DFT results

* Sc7Co2Se2 (010) surface (Imm2, No. 44), film thickness 13.8 Å: HSE06 density of states within about 0.2 eV of the Fermi energy 0.507 states/eV per atom
* Mg2ScPd2 (P-3m1, No. 164): LDA density of states within about 0.4 eV of the Fermi energy 0.549 states/eV per atom
* TaNbSn (I4mm): HISS+SOC density of states within about 0.2 eV of the Fermi energy 0.326 states/eV per atom, average vF 5.487 10⁵ m/s
* ScTaAu8 (P4/m): BLYP E_f -0.3 eV/atom
* L12 VCo3, Re at the vanadium position (Re_{V}), 1 out of 8: PET-OMat-S (machine-learned potential) ΔE_sub 0.8 eV
* Ta2MoVS8 (Pmm2), Cl substituting for S (next to 2 Ta and 1 V), 6.25% Cl: vdW-DF-C09 density of states within about 0.4 eV of the Fermi energy 0.522 states/eV per atom, total spin magnetic moment of the cell 0.001 Bohr magnetons, max. atomic spin moment ms 0.001 Bohr magnetons
* ilmenite NiTiO3, Mn at the Ti position (MnTi), doped with 12.5% manganese: PBEsol+DMFT (remark: not the ground state) max. long-lived d moment (PM state) 2.949 Bohr magnetons, largest unscreened (instantaneous) d-shell local moment 3.135 Bohr magnetons
* RhPt2Cu5 (I4/mmm), neutral Cu-on-Pt antisite, 32-atom cell, from the pure elements: r²SCAN+D3(BJ) defect formation energy 0.3 eV
* MgLaCu2Al (I-4m2): r2SCAN a-axis length 4.178 Å, c lattice constant 11.33 Å
* Ba4Sr8Mg3In (I4mm): PET-OMat-S (machine-learned potential) volume per atom 48 Å³/atom
* BaLaAgS3 (010) surface (P2_1/m, No. 11), film thickness 6.4 Å: HSE06 VBM depth below vacuum 4.8 eV
* BaAg2Al (10-10) surface (P6_3/mmc, No. 194), film thickness 7.9 Å: HSE06 (remark: doubtful) density of states within about 0.2 eV of the Fermi energy 0.618 states/eV per atom
* Y3Sc4InN8 (P-4m2, No. 115), neutral Sc vacancy (VSc) (site 1 of 3), supercell size: 32 atoms: vdW-DF-C09 (remark: doubtful: the moment doesn't fit the electron count, so bands are partly filled on this k-mesh) total spin magnetic moment of the cell 0.610 Bohr magnetons, max. atomic spin moment ms 0.077 Bohr magnetons
* TiTa2Si2 (100) surface (P4/mbm, No. 127), film thickness 6.6 Å: PBEsol+DMFT theoretical band gap 0.0 eV
* Sc5PtAu4 (101) surface (P4/mmm, No. 123), film thickness 13.2 Å: HSE06 electron work function 3.5 eV
* W3Mo2S7Se3 (Cm, No. 8): HSE06+D3(BJ) theoretical widest gap in the density of states around EF 1.473 eV, theoretical HOMO-LUMO gap 1.473 eV
* BaNi2Si, (100) film, approx. thickness 10 Å, Ca instead of the outermost Ba: optPBE-vdW electron work function 3.8 eV
* Zr3Ti4N7 (R-3m): MACE-MPA-0 (machine-learned potential) bulk modulus B 257 GPa
* NpRu2Si2 (I4/mmm), (100) surface, 4.1 Å film: PBEsol mean nearest-neighbour distance 2.468 Å, slab thickness d between the centres of the outermost atoms 2.479 Å, shortest interatomic distance 2.370 Å
* CaPb (P4/mmm), (110) surface, 12.6 Å film: LDA (remark: doubtful) density of states within about 0.2 eV of the Fermi energy 0.646 states/eV per atom
* Y4InSe3 (I4/mmm): HSE06 density of states within about 0.4 eV of the Fermi energy 0.242 states/eV per atom, Hill-averaged shear modulus GH 42.60 GPa, Young's modulus (Voigt–Reuss–Hill average) 106.4 GPa, c11 172.7 GPa, c12 19.49 GPa, c13 20.13 GPa
* K5H3F2 (010) surface (C2/m, No. 12), film thickness 7.7 Å: LDA VBM depth below vacuum 3.6 eV
* TiMn2S6 (C2/m, No. 12), sheet, number of layers: 2: LDA total magnetic moment per atom 0.6 μB per atom
* Zr2NbTe6 (C2/m, No. 12): rVV10 volume per atom 31 Å³/atom
* Hg2PCl2 (C2/m), Cu substituting for Hg (next to 1 Cl and 1 P), 1 in 12: HSEsol (remark: doubtful) theoretical widest gap in the density of states around EF 1.470 eV
* Zr4Ru7Si6 (Im-3m, No. 229), Ta at the Zr position (TaZr), 1 out of 8: r2SCAN ΔE_sub 1.2 eV
* Y2Ir3CoGa4 (P-4m2, No. 115), neutral Ir vacancy (VIr) (4-fold site), 30-atom cell, chemical potentials of the pure elements: PET-OMAD-S (machine-learned potential) defect formation energy 0.9 eV
* Ta5Rh4Pd (101) surface (P4/mmm, No. 123), film thickness 11.2 Å: vdW-DF3-opt2 density of states within about 0.2 eV of the Fermi energy 0.857 states/eV per atom
* AuSn2 (001) surface (C2/c, No. 15), film thickness 10.7 Å: HSE06 electron work function 4.3 eV
* OsSi2 (Cmce, No. 64): rVV10 (remark: doubtful: it includes the strain energy of another functional's geometry) E_f -0.3 eV/atom; vs measured: formation enthalpy -24.6 kcal/mol, or -0.356 eV/atom (298 K)
* ordered ZnS0.25Te0.75 (Amm2, No. 38), Se at the Te position (SeTe) (site 1 of 2), 1 out of 12: revM11 theoretical widest gap in the density of states around EF 5.972 eV, theoretical HOMO-LUMO gap 5.972 eV
* orthorhombic Ba2In2O5: HSE06 theoretical widest gap in the density of states around EF 2.188 eV, theoretical HOMO-LUMO gap 2.188 eV; vs measured: optical gap 2.94 eV (at an unstated temperature, by diffuse reflectance spectroscopy, on a polycrystal)